With hybrid DFT (HSE06), we obtain for rhombohedral BiCl6InTl2 [R3] a calculated band gap of 2.77 eV.
With DFT (r2SCAN), we obtain for monoclinic GeNaO5Ta [C2/c] a calculated band gap of 4.06 eV.
Calculations on monoclinic Ag3Cl2F6Sn [C2/m] with hybrid DFT (HSE06) yield a calculated band gap of 0.00 eV.
With hybrid DFT (HSE06), we obtain for orthorhombic CuO4Pb3 [Cmcm] a calculated band gap of 2.60 eV.
Calculations on Na3Sr2NbSe6 [C2/m] with hybrid DFT (HSE06) yield a calculated band gap of 1.42 eV.
With hybrid DFT (HSE06), we obtain for triclinic C18H15ClN2O2 [P-1] a calculated band gap of 4.06 eV.
With hybrid DFT (HSE06), we obtain for InNpBr4 [C2/c] a calculated band gap of 3.22 eV.
Calculations on thortveitite-type Mn2P2O7 [C2/m] with hybrid DFT (HSE06) yield a calculated band gap of 5.37 eV.
Calculations on monoclinic B36CCa2Si9 [Cm] with hybrid DFT (HSE06) yield a calculated band gap of 0.00 eV.
With hybrid DFT (HSE06), we obtain for PbVO3Cl [Pnma] a calculated band gap of 3.18 eV. Experiment gives it a band gap of 2.25 eV (powder, diffuse reflectance).
Calculations on monoclinic GeN2OSi [P2_1] with hybrid DFT (HSE06) yield a calculated band gap of 5.50 eV.
Calculations on CoVTe2 [P21/c] with hybrid DFT (HSE06) yield a calculated band gap of 0.39 eV.
Calculations on orthorhombic FeRh4Zn3 [Pmmm] with hybrid DFT (HSE06) yield a calculated band gap of 0.00 eV.
Calculations on monoclinic Cu3F2O6Se2 [C2/m] with hybrid DFT (HSE06) yield a calculated band gap of 3.73 eV.
Calculations on tetragonal CuTiZr4 [P4/mmm] with DFT (r2SCAN) yield a calculated band gap of 0.00 eV.
Calculations on monoclinic Br7Cd3Rb [C2/m] with hybrid DFT (HSE06) yield a calculated band gap of 3.08 eV.
Calculations on orthorhombic KGaO2 (potassium metagallate) [Pbca] with DFT (r2SCAN) yield a calculated band gap of 3.91 eV.
With hybrid DFT (HSE06), we obtain for orthorhombic H8Rh2Sr [Cmmm] a calculated band gap of 0.00 eV.
Calculations on tetragonal Au2InMgSr [I-4m2] with DFT (r2SCAN) yield a calculated band gap of 0.00 eV.
Calculations on rhombohedral Bi2PbSe4 [R-3m] with hybrid DFT (HSE06) yield a calculated band gap of 0.90 eV. In experiments on it, the band gap is 0.32 eV.
With hybrid DFT (HSE06), we obtain for Ra2Fe2O5 [P4/mmm] a calculated band gap of 2.41 eV.
Calculations on orthorhombic AsOScSr [Pmc2_1] with hybrid DFT (HSE06) yield a calculated band gap of 2.20 eV.
With hybrid DFT (HSE06), we obtain for Ca2Mn2O5 [Cm] a calculated band gap of 0.00 eV.
Calculations on orthorhombic P2Ru4Zn [Pnma] with DFT (r2SCAN) yield a calculated band gap of 0.00 eV.
With hybrid DFT (HSE06), we obtain for monoclinic As2Cl3La6P [C2/m] a calculated band gap of 0.00 eV.
Calculations on Yb(OH)3 [R-3] with hybrid DFT (HSE06) yield a calculated band gap of 5.22 eV.
Calculations on monoclinic Be2CuNa2O4 [C2/m] with DFT (r2SCAN) yield a calculated band gap of 1.72 eV.
With hybrid DFT (HSE06), we obtain for C5H6N2 [P212121] a calculated band gap of 4.61 eV.
With hybrid DFT (HSE06), we obtain for orthorhombic CrNiRb2S4 [Fddd] a calculated band gap of 1.01 eV.
Calculations on MgBeSn2P4 [I-4] with GW (G0W0 from r2SCAN) yield a calculated band gap of 2.04 eV.
Calculations on monoclinic O6RhSnSr2 [P2_1/c] with hybrid DFT (HSE06) yield a calculated band gap of 1.52 eV.
Calculations on monoclinic IK3Li2O6 [C2/m] with hybrid DFT (HSE06) yield a calculated band gap of 3.92 eV.